PBEsol gives monoclinic NiIrGe$_2$ in P2$_1$/c, No. 14 (-1.5% isotropic strain within the (001) plane) a mean density of states in a window of roughly ±0.4 eV centred on E$_F$ of 0.332 states/eV per atom, an E$_{strained}$ − E$_{unstrained}$ of 4.840 meV/atom and a half-trace of the in-plane stress tensor (compression negative) of -3.604 GPa.
PBEsol predicts that rhombohedral Na$_4$BaAs$_2$ in R$\bar{3}$m, No. 166 (+3% isotropic strain within the (10$\bar{1}$0) plane) has a theoretical E$_{gap}$ of 0.37 eV.
r²SCAN predicts that triclinic MgGe$_2$O$_5$ in P$\bar{1}$, No. 2 has a directionally averaged hole effective mass (harmonic mean) of 2.844 m0.
PET-OMat-S (machine-learned potential) predicts that tetragonal Cd$_5$OTe$_4$ in I$\bar{4}$m2, No. 119 has an average volume per atom of 31.2 Å^3/atom.
LDA gives hexagonal Hf$_2$CS in P6$_3$/mmc, No. 194 (cell parameters taken from Hf$_2$CSe) a mean density of states in a window of roughly ±0.2 eV centred on E$_F$ of 0.186 states/eV per atom.
r²SCAN predicts that monoclinic Nb$_{12}$O$_{29}$ ((100) plane strained biaxially by +1.6%, remaining dimensions unchanged) has a mean density of states in a window of roughly ±0.4 eV centred on E$_F$ of 0.177 states/eV per atom, an E$_{strained}$ − E$_{unstrained}$ of 8.922 meV/atom and a half-trace of the in-plane stress tensor (compression negative) of 6.036 GPa.
r²SCAN gives Nb2MnFeIr2Al2 in P-4m2 (+1.5% biaxial strain in the (001) plane, other dimensions held) a magnetic moment per atom of 0.62 Bohr magnetons per atom.
r²SCAN predicts that tetragonal WC in I4$_1$/amd, No. 141 (cell parameters taken from WB) has a mean density of states in a window of roughly ±0.2 eV centred on E$_F$ of 0.409 states/eV per atom.
PBEsol gives orthorhombic AuGe$_4$ in Ccce, No. 68 a mean density of states in a window of roughly ±0.2 eV centred on E$_F$ of 0.381 states/eV per atom.
LAK gives trigonal RbKHgSb in P$\bar{3}$m1, No. 164 (remark: doubtful: it includes the strain energy of another functional's geometry) a formation energy of -0.29 eV/atom.
PBEsol predicts that 33R-SiC in R3m (+2.4% biaxial strain in the (10-10) plane) has a theoretical min. direct gap of 2.922 eV. Measurements on unstrained SiC (3C, F-43m) find a smallest direct gap of 5.8 eV (X5v-X1c critical point transition, assigned with band calculation, reflectivity).
PBEsol gives tetragonal La$_2$Pt$_4$InSi$_3$ in P$\bar{4}$m2, No. 115 ((001) plane strained biaxially by +2%, remaining dimensions unchanged) a theoretical E$_{gap}$ of 0.00 eV.
PBEsol predicts that InAl2NSb2 in Cm has a mean density of states in a window of roughly ±0.2 eV centred on E$_F$ of 0.212 states/eV per atom.
r²SCAN predicts that rhombohedral Al$_6$BAs$_7$ in R3m, No. 160 (+1.5% isotropic strain within the (0001) plane) has an effective mass of electrons of 0.11 m0.
PET-OMat-S (machine-learned potential) gives tetragonal FeNi$_9$Pd$_2$ in P4/mmm, No. 123 (remark: without LO-TO splitting) a top zone-centre optical mode of 276 cm⁻¹.
r²SCAN predicts that ZrNi2In5 in I4/mmm (+0.5% biaxial strain in the (001) plane) has an average volume per atom of 18.8 Å^3/atom.
PBEsol predicts that cubic RhCoCdAl in F$\bar{4}$3m, No. 216 has an average volume per atom of 13.9 Å^3/atom.
BEEF-vdW gives monoclinic La$_2$Mo$_2$C$_3$ in C2/m, No. 12 a mean density of states in a window of roughly ±0.2 eV centred on E$_F$ of 0.441 states/eV per atom.
r²SCAN gives tetragonal CaTiPb$_2$O$_6$ in P4mm, No. 99 (+1.5% isotropic strain within the (001) plane) a unit-cell parameter a of 3.964 Å, a c-axis lattice parameter of 8.901 Å, a crystallographic density D$_x$ of 7.104 g/cm³, an average distance from each atom to its closest neighbor of 2.080 Å, a min. Ti–1NN distance of 1.735 Å and a distance from Ti to its farthest first-shell neighbor of 1.735 Å.
WC predicts that tetragonal Cs$_2$SnBr$_4$I$_2$ in I4/mmm, No. 139 (remark: doubtful: it includes the strain energy of another functional's geometry) has a formation energy of -1.30 eV/atom.
MACE-MPA-0 (machine-learned potential) predicts that hexagonal TaWMo$_2$Co$_{12}$ in P$\bar{6}$m2, No. 187 (+1% isotropic strain within the (0001) plane) has an average volume per atom of 11.9 Å^3/atom.
PBEsol predicts that AlB2-type CrB2 in P6/mmm (-0.5% uniaxial strain along [0001]) has a mean density of states in a window of roughly ±0.4 eV centred on E$_F$ of 0.674 states/eV per atom, a largest local spin magnetic moment μ$_{spin}$ of 1.112 Bohr magnetons, an E$_{strained}$ − E$_{unstrained}$ of 0.239 meV/atom and a σ$_{uniaxial}$ (tensile > 0) of -1.745 GPa. In the lab, CrB2 (P6/mmm) shows an ordered moment of 0.5 μB (for Cr, in a cycloidal order, by neutron scattering, on a very thin sample).
HSE06 gives Pb4HgS5 in I4 a theoretical E$_{gap}$ of 1.03 eV.
EAM (force field) predicts that monoclinic Pd$_3$CoPtNi$_5$ in Pm, No. 6 (-1.5% isotropic strain within the (001) plane) has an E$_{strained}$ − E$_{unstrained}$ of 4.176 meV/atom and a half-trace of the in-plane stress tensor (compression negative) of -3.655 GPa.
MACE-MPA-0 (machine-learned potential) predicts that Cr13CoIr2 in P4/mmm (on the lattice of Fe13CoIr2) has a C$_{44}$ of 111.0 GPa, a Hill-averaged Poisson ratio of 0.257, a longitudinal sound speed in the polycrystalline material of 5.569 km s⁻¹, a transverse sound velocity v$_t$ of the polycrystalline aggregate of 3.186 km s⁻¹ and a Debye temperature (elastic) of 456.2 K.
MACE-MPA-0 (machine-learned potential) gives tetragonal Mg$_2$TiHg in P4/mmm, No. 123 a C$_{44}$ of 52.12 GPa and a Hill-averaged Poisson ratio of 0.269.
PBEsol gives AuCuS in Cmcm a Hill-averaged shear modulus G$_H$ of 21.64 GPa, a Young's modulus E in the Hill approximation of 58.78 GPa, a Hill-averaged Poisson ratio of 0.358, a longitudinal sound speed in the polycrystalline material of 3.288 km s⁻¹, a transverse sound velocity v$_t$ of the polycrystalline aggregate of 1.546 km s⁻¹ and a Debye temperature (elastic) of 198.1 K.
r²SCAN predicts that Cs3SO4F in I4/mcm has a formation energy of -2.27 eV/atom.
SOGGA predicts that monoclinic GeSSe in P2, No. 3 (remark: doubtful: it includes the strain energy of another functional's geometry) has a formation energy of -0.22 eV/atom.
rev-vdW-DF2 gives monoclinic Zr$_2$Sn$_3$Se$_{10}$ in C2/m, No. 12 (under uniaxial strain of -1.6% in the [010] direction) an E$_{strained}$ − E$_{unstrained}$ of 2.106 meV/atom and a σ$_{uniaxial}$ (tensile > 0) of -1.597 GPa.
PBEsol predicts that rhombohedral ZnPbO$_3$ in R32, No. 155 has a bulk modulus of 145 GPa.
r²SCAN predicts that IrCo4Ni2 in R3m (-1% biaxial strain in the (0001) plane) has a relative change in the (0001) interplanar spacing of 0.599 %.